Simulation summary

RPBE gives CeRh3 (space group Pm-3m) a formation energy of -0.62 eV/atom.

Experiment gives CaZrO3 (Pnma) a Young's modulus of 180 GPa (ceramic). BEEF-vdW gives orthorhombic CaZrO3 (space group Pnma) an isotropic shear modulus of 86.9 GPa, an isotropic Young's modulus of 218 GPa, an isotropic Poisson's ratio of 0.252, an elastic constant C11 of 279 GPa, an elastic constant C12 of 81.7 GPa and an elastic constant C13 of 102 GPa.

optB88-vdW predicts that chalcopyrite copper aluminum ditelluride has a formation energy of -0.37 eV/atom.

revPBE predicts that L12-ordered IrMn₃ has a formation energy of -0.21 eV/atom.

Experimentally, ScAlO3 (Pnma) has a = 5.232, b = 7.204, c = 4.937 Å (diffraction, on the paper's own axes). r²SCAN gives ScAlO3 perovskite (space group Pnma) a lattice constant a of 5.220 Å, a lattice constant b of 7.206 Å and a lattice constant c of 4.926 Å.

In experiments on SnTl2S3 (C2/m), the volume is 27.15 Å³/atom (diffraction). LDA predicts that SnTl₂S₃ (space group C2/m, no. 12) has a volume of 25.3 Å³/atom.

As measured, Sc5Si3 (P63/mcm) has a = 7.861, c = 5.812 Å (cell quoted from ICSD entry 23932). AM05 predicts that Sc₅Si₃ (space group P6₃/mcm, no. 193) has a lattice constant a of 7.828 Å and a lattice constant c of 5.742 Å.

r²SCAN0 predicts that Ba2TbNbO6 (space group I4/m) has an electronic permittivity of 4.03.